DFT-PBE predicts that the (100) facet of scandium indium nitride (Sc5InN6) (C2/m) (9.5 Å film) has an E_vac − E_VBM of 3.12 eV.

DFT (LDA) gives intermetallic Nb2W3Mo2 (Fmm2) a N(E) within ~0.4 eV of EF of 0.584 states/eV per atom.

revPBE predicts that half-Heusler YPtSb has a computed width of the largest electronic gap close to EF of 0.217 eV and a computed energy separation between the highest filled and lowest empty states of 0.217 eV. As measured, YPtSb (F-43m) has a band gap of 0.16 eV (high-temperature resistivity).

DFT-PBE predicts that MgZnSi2As4 (I-4) has a computed width of the largest electronic gap close to EF of 1.310 eV and a computed energy separation between the highest filled and lowest empty states of 1.310 eV.